r2SCAN+SOC predicts that orthorhombic CaAg (space group Cmcm) has a density of states within about 0.2 eV of the Fermi level of 0.555 states/eV per atom and a mean Fermi velocity of 5.991 10⁵ m/s.
GGA-PBEsol predicts that rhombohedral CdHgZn2S4 (space group R3m) (under uniaxial strain of -3% in the [11-20] direction) (remark: without LO-TO splitting) has a top optical phonon of 334 cm-1.
r²SCAN gives monoclinic Sr4GeSeI2 (space group P2/m) (remark: without LO-TO splitting) a top optical phonon of 172 cm-1.
GFN1-xTB (tight binding) gives cubic InN (indium(III) nitride) (space group F-43m) (ε_biax = +2.4% in the (001) plane) an energy relative to the unstrained cell of 6.470 meV/atom and a mean in-plane stress, positive in tension of 2.456 GPa.
r²SCAN predicts that KCdSb (space group P63/mmc) has a volume of 34.6 Å³/atom.
r²SCAN predicts that ZnC4H4S4 (space group C2) has an energy of formation of -0.11 eV/atom.
r2SCAN+rVV10 gives NbVW (space group I4mm) (on the lattice of VCrW) a density of states within about 0.2 eV of the Fermi level of 0.768 states/eV per atom and a mean Fermi velocity of 5.902 10⁵ m/s.
HSE gives L12 NbRu3 (ε_biax = -0.8% in the (111) plane) a computed band gap of 0.00 eV. Experiment gives unstrained NbRu3 (phase not stated) a band gap of 0 eV (a metal, no gap).
r²SCAN predicts that tetragonal Mg2LiInS4 (space group I-42m) has a mean electron mass of 0.34 m_e.
PBEsol+U gives tetragonal AuInGeO4 (space group I-4) (in the AgInGeO4 lattice) a computed band gap of 0.00 eV.
AM05 gives tetragonal Ti2NbZn3 (space group P4/mmm) a density of states within about 0.2 eV of the Fermi level of 0.931 states/eV per atom.
GAM gives cubic Hf3WC4 (space group Pm-3m) an energy of formation of -0.05 eV/atom.
GGA-PBEsol predicts that CaMgZn2Al2 (space group P-3m1) has a lowest optical phonon at the zone centre (negative if imaginary) of 74.28 cm⁻¹, a resistivity from phonons at 300 K (in the basal plane) of 15.79 μΩ cm, a resistivity from phonons at 300 K (along c) of 23.20 μΩ cm, an electron-phonon coupling constant λ of 0.472 and an electrons' mean free path at 300 K of 8.602 nm.
MACE-MPA-0 (machine-learned potential) gives trigonal AgIr2Sn2 (space group P-3m1) (remark: without LO-TO splitting) a top optical phonon of 162 cm-1.
TM gives rhombohedral Ce2Rh (space group R-3m) an energy of formation of -0.29 eV/atom.
GGA-PBEsol predicts that orthorhombic YCoGa2 (space group Cmcm) (remark: without LO-TO splitting) has a top optical phonon of 240 cm-1.
GGA-PBEsol predicts that cubic Ti2PdAg (space group Fm-3m) (in the Sc2PdAg lattice) (remark: without LO-TO splitting) has a top optical phonon of 151 cm-1.
r²SCAN gives orthorhombic YGe3 (space group Cmcm) (under uniaxial strain of -2% in the [010] direction) a volume of 20.5 Å³/atom.
LDA predicts that rhombohedral Bi4Se2S (space group R-3m) has a lowest optical phonon at the zone centre (negative if imaginary) of 29.22 cm⁻¹.
r²SCAN gives orthorhombic NiPtCuAl (space group Pmmm) a volume of 12.6 Å³/atom.
PET-OMat-S (machine-learned potential) gives orthorhombic RhAl2 (space group Cmcm) an energy of formation of -0.75 eV/atom.
HSE gives B6Sb5P (space group P31m) a computed band gap of 1.34 eV.
r²SCAN gives rhombohedral AlGaAsSb (space group R3m) a volume of 26.1 Å³/atom.
EAM (force field) gives tetragonal MoPt3 (space group I4/mmm) a lowest optical phonon at the zone centre (negative if imaginary) of 95.99 cm⁻¹.
r²SCAN gives tetragonal Ti4RhPd (space group P4/mmm) (ε_biax = -2% in the (001) plane) a volume of 15.4 Å³/atom.
PBEsol+D3 predicts that tetragonal ordered In0.2Ga0.8As (space group I-4) has a computed band gap of 0.25 eV. As measured, In0.2Ga0.8As (alloy, F-43m) has a band gap of 1.13 eV (film, 300 K, direct; epitaxial single crystal on (100) GaAs, n = 1e17-1e18 cm-3, electroreflectance).
r²SCAN predicts that B2NP (space group R3m) (+1.5% biaxial strain in the (0001) plane) has a lowest optical phonon at the zone centre (negative if imaginary) of 199.8 cm⁻¹.
GGA-PBEsol gives orthorhombic Co4Al2InGe (space group Pmmm) a bulk modulus of 179 GPa.
r²SCAN gives Sc2RhPd (space group P4/mmm) (remark: without LO-TO splitting) a top optical phonon of 288 cm-1.
LDA predicts that orthorhombic Al4N3Sb (space group Pmm2) has a volume of 13.0 Å³/atom.
r²SCAN predicts that TlSbF4 (space group C2) (-1% biaxial strain in the (001) plane) has a volume of 19.3 Å³/atom. In the lab, unstrained TlSbF4 (P21/c) shows a volume of 18.04 Å³/atom (diffraction).
TM gives orthorhombic CdPtSn2O6 (space group Cmmm) (under uniaxial strain of +0.75% in the [001] direction) a computed band gap of 0.00 eV.